First-principles data

Within r2SCAN, Be5Ga2N2S5 (No. 160) (temperature: 300, grain: 20) is found to have a LTC in the direction of easiest heat flow at 300 K from the phonon Boltzmann equation at the r2SCAN level of 84.81 W/mK, a Tr(κ_L)/3 of the isotopically pure material at 300 K (BTE, r2SCAN functional) of 72.08 W/mK, a four-phonon (4ph) share of scattering among the phonons responsible for heat transport at 300 K from the Peierls–Boltzmann equation in r2SCAN of 4.6 %, a phonon mean free path at 50% cumulative lattice thermal conductivity at 300 K (BTE, r2SCAN) of 106.9 nm, a phononic thermal conductivity κ_ph parallel to the crystallographic a axis at 300 K from the BTE at the r2SCAN level of 84.81 W/mK and a b-axis κ_l at T = 300 K obtained by solving the BTE with the r²SCAN functional of 84.81 W/mK.

Within PBEsol, the (103) surface of TiVTc4 (P4/mmm) is found to have a workfunction of 4.73 eV.

CaO6PtRh2 (No. 65) was studied in r2SCAN, where its net magnetization equals 0.16 μ_B/atom.

Within PBEsol, As3Nb4Se (No. 187) is found to have a shear modulus of elasticity of 106 GPa and a Young's modulus of elasticity of 265 GPa.

Co3Li3Ni6Sn8Ti8 (No. 160) was studied in r2SCAN+rVV10, where its calculated energy gap equals 0.26 eV.

orthorhombic-II O2Zr was studied in G₀W₀@r2SCAN, where its one-shot GW gap E_g to which the spectrum is adjusted equals 4.67 eV and its calculated G0W0 band gap equals 4.67 eV. When O2Zr (P21/c) is measured, the band gap is 5.5 eV.

Within Boltzmann equation in the hybrid HSE06, with Pt's mass set to 48, CaO6Pt2Sn (No. 10) (temperature: 300, mass of: Pt, mass: 48.0) is found to have a wave-like tunneling fraction of κ_L at 300 K from the HSE06 Boltzmann transport equation with one element's atomic mass altered of 0.88 %, a proportion of heat-carrying phonon scattering due to 4-phonon interactions at 300 K (Peierls-Boltzmann equation, HSE06 hybrid functional, one element assigned a different mass) of 4.5 %, a phonon mean free path at 50% cumulative lattice thermal conductivity at 300 K (BTE, HSE06, one element's mass changed) of 191.3 nm, a lattice thermal conductivity along the a axis at 300 K from the Boltzmann transport equation using HSE06, with the mass of one element altered of 23.93 W/mK, a κ_L along b at 300 K (BTE, HSE06, one element's mass modified) of 34.55 W/mK and a κ_lat,c (300 K, BTE, HSE06, mass substitution on one element) of 25.18 W/mK.

Within r2SCAN+rVV10, BeMg2Se2Te (No. 44) is found to have a ΔE_f of -1.10 eV atom⁻¹.

Within derived from displacements and Berry phases for the dielectric response (r2SCAN), YCrWO6 (P312) is found to have a wavenumber of the lowest infrared-active vibration of 123 1/cm.

Within r2SCAN, the (010) surface of LiLaMg2 (Cmcm) is found to have a γ_surf of 0.70 J/m².

Au3S3Sb (No. 161) (temperature: 300) was studied in HSE06, where its HSE06 κ_ph(300 K) along the crystallographic c axis from the Peierls–Boltzmann equation equals 1.54 W/mK.

Within phonons at Γ and the response to a field (r2SCAN+rVV10), In2Se3 (C2) (temperature: 600, bands: hse06, carriers: electrons, doping: 19) is found to have a zero-frequency dielectric constant ε(0) given to AMSET of 23.0 and an effective phonon energy for polar optical scattering of 17 meV.

Within r2SCAN, half-Heusler PdSbTi is found to have a ΔE_f of -0.56 eV atom⁻¹.

Within r2SCAN, InTe2Y (No. 166) is found to have a net magnetization of 0.00 μ_B/atom.

Al4GaZn3 (No. 160) was studied in r2SCAN, where its shear modulus of elasticity equals 22 GPa and its Young's modulus of elasticity equals 61 GPa.

La2Nb2O12SrW (No. 88) was studied in Boltzmann equation in r2SCAN, where its coherence fraction κ_C/(κ_P + κ_C) at 600 K from r2SCAN BTE calculations equals 44.60 %, its r2SCAN BTE mode-averaged phonon linewidth normalized by frequency at 600 K equals 5.36 % and its average lattice thermal conductivity at 600 K (r2SCAN) equals 1.62 W/mK.

wurtzite AlN was studied in DD-RSH-CAM, where its calculated energy gap equals 6.49 eV. In the lab, it shows a band gap of 6.2 eV (wurtzite, 298 K).

Within r2SCAN, Be2Nb2O7 (P-1) (temperature: 300) is found to have a LTC in the direction of easiest heat flow at 300 K from the phonon Boltzmann equation at the r2SCAN level of 11.07 W/mK, a Tr(κ_L)/3 of the isotopically pure material at 300 K (BTE, r2SCAN functional) of 9.69 W/mK, a four-phonon (4ph) share of scattering among the phonons responsible for heat transport at 300 K from the Peierls–Boltzmann equation in r2SCAN of 9.3 %, a phonon mean free path at 50% cumulative lattice thermal conductivity at 300 K (BTE, r2SCAN) of 50.7 nm, a phononic thermal conductivity κ_ph parallel to the crystallographic a axis at 300 K from the BTE at the r2SCAN level of 9.04 W/mK and a b-axis κ_l at T = 300 K obtained by solving the BTE with the r²SCAN functional of 10.57 W/mK.

β-AgI was studied in a model fitted to full electron-phonon transport (PBEsol, on bands fitted to HSE06's, with spin-orbit coupling), where its optimised power factor S²σ for hole doping (directional mean, model calibrated on full matrix elements) equals 11 μW/(cm K²) and its optimized power factor S²σ for electron doping (directional mean, model calibrated on full matrix elements) equals 6.0 μW/(cm K²).

Within r2SCAN+rVV10, RbCuHfS3 (Cmcm) is found to have a maximum M_2 (longitudinal acoustic mode) of 27.57 10⁻¹⁵ s³/kg, a maximum Brillouin figure of merit n⁷p²/(ρv) of 1057.8 10⁻⁹ m² s/kg, a mean refractive index change per unit pressure of 21.97 10⁻³ per GPa and a highest photoelastic stress coefficient of 15.7 per TPa.

N2ScZr (No. 166) was studied in r2SCAN+rVV10, where its shear modulus of elasticity equals 177 GPa and its Young's modulus of elasticity equals 427 GPa.

Within r2SCAN, LaIr2Au3 (P6/mmm) is found to have a ΔE_f of -0.18 eV atom⁻¹.

Within r2SCAN, with PBEsol+U's ε∞, Ruddlesden-Popper Mn2O7Sr3 is found to have a static k value of 34.1.

CsBeSb (I4/mmm) was studied in r2SCAN+rVV10, where its net magnetization equals 0.00 μ_B/atom.